HfZr2N4 (Cmcm) by r2SCAN meta-GGA → bulk modulus 238 GPa
LiNO2·H2O (P21/c) by r²SCAN+D4 → volume 9.9 Å³ per atom [experiment: volume = 10.53 Å³/atom (diffraction)]
ordered Mg0.75Zn0.25O (Pm-3m), substitutional phosphorus on the magnesium site by a hydrogen-like model (on r²SCAN's band mass) (remark: a hydrogen-like estimate) → defect's donor level by HSE06, below the conduction-band bottom 0.03 eV
La4IrO7 (C2/m) by r2SCAN meta-GGA → elongation of the equilibrium shape 1.16, flatness of the equilibrium shape 1.086, share of the equilibrium shape on its main form of face 35 %, mean surface energy of the equilibrium shape 0.85 J/m², formation energy of a 5 nm particle -3.031 eV per atom, sphericity of the equilibrium shape 0.87
Sr3Cu2In3 (Cmcm) by r2SCAN meta-GGA → volume 27.9 Å³ per atom
BaCrF5 (P212121) by r²SCAN+U → density 4.83 g/cm³, energy above competing phases -77 meV/atom
Fe31Pd32Cu (I4/mmm) by r2SCAN meta-GGA → formation energy -0.12 eV per atom
RbEr(SeO3)Cl2 (P21/c) by r2SCAN meta-GGA → volume 23.7 Å³ per atom